Computed values

Cd (cadmium metal) [Fm-3m] | vdW-DF-cx | cell volume per atom 21.1 Å³/atom [experiment: Cd (P63/mmc): volume = 21.59 Å³/atom (diffraction)]
SrPbTi2O6 [P4/mmm], under biaxial strain of +1% in the (001) plane | r2SCAN meta-GGA | cell volume per atom 12.2 Å³/atom
stannite copper cadmium germanium selenide [I-42m] | PBEsol+U | cell volume per atom 22.7 Å³/atom
RbInHf2O6 [I-42m], external pressure of 4 GPa | PET-OMAD-S+D3(BJ) (machine-learned potential) | cell volume per atom 12.5 Å³/atom
ordered Mg0.75Zn0.25O [P4/mmm], under uniaxial strain of -3% in the [001] direction | DFT-LDA | cell volume per atom 9.0 Å³/atom
NaAs [P212121], external pressure of 2 GPa | DFT (PBEsol) | cell volume per atom 22.3 Å³/atom
ordered Zr0.5Ti0.5O2 [P-4m2], external pressure of 5 GPa | TPSS | cell volume per atom 10.3 Å³/atom
SnCSiO6 [P2] | DFT-LDA | cell volume per atom 12.5 Å³/atom
Pb3Se2Te [C2/c], under biaxial strain of -1.6% in the (100) plane | DFT (PBE) | cell volume per atom 31.3 Å³/atom
In5Sn [R32] | DFT (PBE) | cell volume per atom 27.8 Å³/atom
HfMoCN [P3m1], under biaxial strain of -3% in the (0001) plane | PET-OMat-S (machine-learned potential) | cell volume per atom 10.7 Å³/atom
Sc2AlN3 [C2/m], 39% unlike-species pairs, C2/m ordering | PET-OMAD-S+D3(BJ) (machine-learned potential) | cell volume per atom 10.0 Å³/atom
NaInSe2 [R-3m] | MACE-MPA-0 (machine-learned potential) | cell volume per atom 24.7 Å³/atom [experiment: volume = 23.79 Å³/atom (diffraction)]
Nb6Fe7 mu phase, under biaxial strain of -1% in the (0001) plane | MEAM (force field) | cell volume per atom 14.3 Å³/atom
PtGa2 [P4/mmm] | DFT-LDA | cell volume per atom 16.3 Å³/atom [experiment: PtGa2 (Fm-3m): volume = 17.21 Å³/atom (diffraction)]
ordered Hg2Sn0.5Ge0.5Se4 [C2], under uniaxial strain of +3.6% in the [010] direction | DFT (PBE) | cell volume per atom 29.7 Å³/atom
Mn2CoNi [Pmmm] | PET-OMat-S (machine-learned potential) | cell volume per atom 10.6 Å³/atom
WO3 (tungstic oxide) [P4/nmm], under biaxial strain of -3% in the (001) plane | SevenNet-0 (machine-learned potential) | cell volume per atom 14.1 Å³/atom [experiment: unstrained WO3 (P4/nmm): volume = 13.83 Å³/atom (diffraction)]
ZnSnO3 [C2/m], +1.5% uniaxial strain along [001] | PW91 | cell volume per atom 12.9 Å³/atom
ordered Sc0.5In0.5N [R-3m] | DFT (PBEsol) | cell volume per atom 12.0 Å³/atom
GaTaC2 [P63mc] | DFT (PBEsol) | cell volume per atom 13.4 Å³/atom
AlB2N2P [Cm], -0.5% biaxial strain in the (001) plane | PET-OMat-S+D3(BJ) (machine-learned potential) | cell volume per atom 11.0 Å³/atom
VI2 (vanadium diiodide) [P-3m1] | PET-OMat-S+D3(BJ) (machine-learned potential) | cell volume per atom 30.6 Å³/atom
TiTaRu2 [P4/mmm] | DFT (PBE) | cell volume per atom 15.3 Å³/atom